Computed values

PAsO4 (Pnma), -2.4% biaxial strain in the (001) plane by PBE+D3(BJ) (remark: doubtful) => strain along the (001) plane normal 3.780 %
TaMn2 (P63/mmc), -1.6% biaxial strain in the (0001) plane by CHGNet 0.3.0 (machine-learned potential) => volume 13 Å3/atom; vs lab value: unstrained TaMn2 (P63/mmc): volume 13.26 Å³/atom (diffraction)
Al4RhRu3 (Im-3m) by rVV10 (remark: doubtful) => DOS within ~0.4 eV of EF 0.671 states/eV per atom
O6PbSc2Zr (R32) by PBEsol => a-axis lattice constant 5.647 Å, c-axis length 13.76 Å, calculated density 6.349 g/cm^3, average nearest-neighbor distance 2.051 Å